{"formula": "tetragonal AgHg₂GaSe₄", "sg": "I4̄2m, No. 121", "case": "neutral mercury vacancy defect, supercell of 32 atoms", "xc": "HSE06", "theoretical largest spacing between adjacent energy levels near the Fermi level [eV]": 0.820, "theoretical energy separation between the highest filled and lowest empty states [eV]": 0.000}
{"formula": "MnNi₅", "case": "(101̄0) slab, thickness ≈ 7 Å, indexed as {11-20} in the underlying hexagonal cell, Pt substituted for the outermost Ni", "xc": "vdW-DF-cx", "theoretical electronic band gap [eV]": 0.0}
{"formula": "monoclinic In₂Po₅", "sg": "C2/m, No. 12", "xc": "PET-MAD-S 1.6+D3(BJ) (machine-learned potential)", "cell volume per atom [Å3/atom]": 36}
{"formula": "Cd5S3Te2", "sg": "Cm", "case": "Cl substituting for S (site 3 of 3), 1 in 9", "xc": "PBEsol", "ΔE_sub [eV]": 0.5}
{"formula": "tetragonal TiPtNiZn(100) surface", "sg": "I4̄m2, No. 119", "case": "5.7 Å thick", "xc": "PBEsol", "surface formation energy [J m⁻²]": 2.2}
{"formula": "CsCl-type RhIn", "sg": "Pm3̄m, No. 221", "case": "substitutional bismuth on the indium site, 1/16 substitution", "xc": "SCAN+rVV10", "DOS within ~0.4 eV of EF [states/eV per atom]": 0.574}
{"formula": "rhombohedral Ta₂W₅", "sg": "R3̄m, No. 166", "xc": "PBEsol", "remark": "without LO-TO splitting", "highest Γ-point phonon frequency [cm⁻¹]": 204}
{"formula": "trigonal Ca₃Cu₂Mn₂As₄", "sg": "P3̄m1, No. 164", "case": "neutral copper vacancy defect, supercell of 33 atoms", "xc": "r²SCAN", "mean outward relaxation of the nearest neighbours around the defect [Å]": 0.043, "largest host-atom relaxation distance [Å]": 0.104}
{"formula": "monoclinic WAlO₄", "sg": "P2₁/c, No. 14", "lab value": "WAlO4 (C2/m): volume = 9.78 Å³/atom (diffraction)", "xc": "PET-MAD-S 1.6 (machine-learned potential)", "cell volume per atom [Å3/atom]": 10}
{"formula": "Mg14AgIn", "sg": "P4/mmm", "case": "neutral N interstitial, 32-atom cell, from the pure elements", "xc": "WC", "remark": "doubtful: it includes the strain energy of another functional's geometry", "defect formation enthalpy ΔHf [eV]": -2.0}
{"formula": "CaMgLa4Zn6", "sg": "I4/mmm", "xc": "HSE03", "cell volume per atom [Å3/atom]": 25}
{"formula": "orthorhombic HfNi₂Ru₄Zn", "sg": "Amm2, No. 38", "xc": "r²SCAN", "ΔEf [eV/atom]": -0.1}
{"formula": "orthorhombic NpAl₄", "sg": "Imma, No. 74", "xc": "PBEsol+SOC", "remark": "not the ground state", "total magnetic moment per atom [μB per atom]": 0.7}
{"formula": "Fe3PtNi2", "sg": "P4/mmm", "case": "(110) surface, 7.3 Å film", "xc": "LDA", "remark": "doubtful: it includes the strain energy of another functional's geometry", "surface formation energy [J m⁻²]": 3.1}
{"formula": "rhombohedral Sc₄RhAu₂Ag(112̄0) surface", "sg": "R3̄m, No. 166", "case": "7.1 Å thick", "xc": "HSE03", "theoretical electronic band gap [eV]": 0.0}
{"formula": "TiNiSi4", "sg": "C2/m", "xc": "r²SCAN", "a-axis length [Å]": 6.357, "unit-cell parameter b [Å]": 3.670, "c-axis lattice parameter [Å]": 15.17}
{"formula": "monoclinic CrAuSe₄", "sg": "P2/m, No. 10", "case": "neutral gold vacancy defect, supercell of 24 atoms", "xc": "r²SCAN", "remark": "doubtful", "net magnetic moment of the simulation cell (spin only) [μB]": 0.001, "maximum local spin moment [μB]": 3.058}
{"formula": "triclinic Sn₈Ge₂S₉Se", "sg": "P1, No. 1", "case": "neutral sulfur vacancy defect (site 9 of 9), supercell of 40 atoms", "xc": "HSE06", "theoretical energy separation between the highest filled and lowest empty states [eV]": 0.000}
{"formula": "orthorhombic TiWMoAl₉", "sg": "Fmm2, No. 42", "xc": "r²SCAN", "a-axis length [Å]": 5.360, "unit-cell parameter b [Å]": 8.353, "c-axis lattice parameter [Å]": 16.11}
{"formula": "cubic nickel disilicide", "sg": "Fm3̄m, No. 225", "xc": "LDA", "DOS within ~0.4 eV of EF [states/eV per atom]": 0.274}
{"formula": "tetragonal Mn₂Zr₂CGe₂(100) surface", "sg": "I4/mmm, No. 139", "case": "7.6 Å thick", "xc": "r²SCAN", "total magnetic moment per atom [μB per atom]": 1.0}
{"formula": "Li₂TlCl₃", "case": "(010) slab, ~8 Å thick, indexed on the ordered crystal's axes, outermost Tl replaced by In", "xc": "HISS+SOC", "valence band maximum below the vacuum level [eV]": 7.1}
{"formula": "triclinic ordered GaSe₀.₃₇₅S₀.₆₂₅", "sg": "P1, No. 1", "case": "neutral gallium vacancy defect (site 1 of 8), 32-atom simulation cell, with respect to the elemental phases", "xc": "PET-OMat-S+D3(BJ) (machine-learned potential)", "defect formation enthalpy ΔHf [eV]": 3.1}
{"formula": "B-Ta2O5", "sg": "C2/c", "case": "Mo substituting for Ta, 25% Mo", "lab value": "undoped Ta2O5 (phase not stated): band gap = 4.2 eV (300 K)", "xc": "DD-r²SCANH", "remark": "doubtful", "theoretical largest spacing between adjacent energy levels near the Fermi level [eV]": 2.209}
{"formula": "rhombohedral Sn₂HfSiO₆", "sg": "R3, No. 146", "case": "atomically thin sheet, 4-layer", "xc": "HSE06", "theoretical electronic band gap [eV]": 2.8}
{"formula": "tetragonal Mg₃La₄Ge", "sg": "P4/mmm, No. 123", "xc": "r²SCAN+SOC", "DOS within ~0.2 eV of EF [states/eV per atom]": 0.942}
{"formula": "double perovskite MgLa₂GeO₆", "case": "substitutional cadmium on the magnesium site, 1/4 substitution", "xc": "r²SCAN", "remark": "doubtful: two programs disagree under PBEsol", "ΔE_sub [eV]": 4.6}
{"formula": "Sn2Ge5", "sg": "P-1", "case": "neutral Ge-on-Sn antisite (next to 3 Ge and 1 Sn), 28-atom cell", "xc": "r²SCAN", "mean outward relaxation of the nearest neighbours around the defect [Å]": -0.131, "largest host-atom relaxation distance [Å]": 0.150}
{"formula": "Hf3Sn2Se5Te5", "sg": "P1", "xc": "HSE06+D3(BJ)", "DOS within ~0.4 eV of EF [states/eV per atom]": 0.102}
{"formula": "monoclinic Sc₆SiSe₃S₂", "sg": "C2/m, No. 12", "xc": "HSEsol", "theoretical electronic band gap [eV]": 0.0}
{"formula": "orthorhombic Hf₃Rh₂CuGaAl₂(010) surface", "sg": "Amm2, No. 38", "case": "12.4 Å thick", "xc": "PBEsol", "surface formation energy [J m⁻²]": 2.4}
{"formula": "monoclinic Ti₂CPb", "sg": "C2/m, No. 12", "xc": "HSE06", "DOS within ~0.4 eV of EF [states/eV per atom]": 0.468, "G_VRH [GPa]": 56.25, "Young's modulus E in the Hill approximation [GPa]": 147.1, "Poisson's ratio (Hill)": 0.308, "aggregate compressional wave velocity VP [km s⁻¹]": 4.901, "transverse acoustic velocity vT in polycrystalline form [km s⁻¹]": 2.584}